* tetragonal Rb2K2Na4Se3S (I4mm, #107): SevenNet-0 (machine-learned potential) volume 30.4 Å^3/atom
* tetragonal Ti2MoNbC4 (P4mm, #99): r²SCAN+SOC volume 10.5 Å^3/atom
* Ti3Zn2Ga (P-3m1): PET-OMat-S (machine-learned potential) volume 15.6 Å^3/atom
* K2NiF4-type Ca2SiO4: MACE-MPA-0 (machine-learned potential) volume 10.9 Å^3/atom [lab value: Ca2SiO4 (P21/c): volume 12.38 Å³/atom (diffraction)]
* AlB2-type TiB2 (P6/mmm, #191): TPSS volume 8.5 Å^3/atom [lab value: volume 8.59 Å³/atom (diffraction)]
* tetragonal AuInAt4 (I-4, #82): r²SCAN volume 44.9 Å^3/atom
* CaIrMnSi2 (I-4m2): GGA-PBEsol volume 16.1 Å^3/atom
* monoclinic Ba2SrMg2As4 (C2/m, #12): GAM volume 30.1 Å^3/atom
* tetragonal AlSb (P42/mnm, #136), -0.5% [110] uniaxial strain: DFT-LDA volume 29.8 Å^3/atom [lab value: unstrained AlSb (F-43m): volume 28.86 Å³/atom (diffraction)]
* orthorhombic SnGe2N4 (Imma, #74): PET-OMat-S (machine-learned potential) volume 11.4 Å^3/atom
* CaO2 (C2/c): PET-OMat-S (machine-learned potential) volume 12.8 Å^3/atom
* Cu2CdSiSe4 (Pmn21), -1% uniaxial strain along [100]: PET-OMat-S (machine-learned potential) volume 23.0 Å^3/atom
* tetragonal Mo2Ge (I4/mmm, #139): PET-MAD-S 1.6 (machine-learned potential) volume 15.2 Å^3/atom
* trigonal SnSi3 (P3m1, #156): GGA-PBEsol volume 23.2 Å^3/atom
* rhombohedral ZnSnS3 (R-3, #148): r²SCAN volume 22.1 Å^3/atom
* tetragonal SrCaSi4 (I-4m2, #119): r²SCAN volume 21.6 Å^3/atom